Simulation summary

Task: estimate the r2SCAN+rVV10 result for orthorhombic La$_3$Zn$_3$As$_3$N$_2$ (space group Pmmn, orthorhombic).
Answer: net moment 0.00 μB per atom

Task: estimate the r2SCAN+rVV10 result for orthorhombic LaTmP$_2$S$_2$ (space group Pnma, orthorhombic).
Answer: shear modulus 52 GPa and Young's modulus 129 GPa

Task: estimate the r2SCAN+U+rVV10 result for hexagonal cobalt(II) chromate (CoCrO$_4$) (space group P622, hexagonal).
Answer: exfoliation energy 10.2 meV/Å²

Q: What does r²SCAN give for rhombohedral Sc$_4$C$_2$SI (space group R$\bar{3}$m, rhombohedral)?
A: The net moment is 0.00 μB per atom.

Q: What does r2SCAN+D4 give for rhombohedral ScHfAsS$_2$ (space group R$\bar{3}$m, rhombohedral)?
A: The density is 5.43 g/cm³ and the energy above competing phases is 78 meV/atom.

Measurements on In2Te5 (C2/c) find a volume of 35.19 Å³/atom (diffraction).
Task: estimate the r2SCAN+rVV10 result for diindium pentatelluride(I).
Answer: volume 35.1 Å³ per atom

Task: estimate the RPBE result for a (110) slab of B2 nickel monoaluminide (slab: large).
Answer: adsorption energy of C by RPBE 2.54 eV, adsorption energy of CH3 by RPBE 1.14 eV and adsorption energy of C less that of CH3 by RPBE 1.40 eV

Q: What does r2SCAN+U give for triclinic Li$_{15}$CuNi$_4$(PO$_4$)$_8$ (space group P1, triclinic)?
A: The energy of formation is -2.38 eV per atom.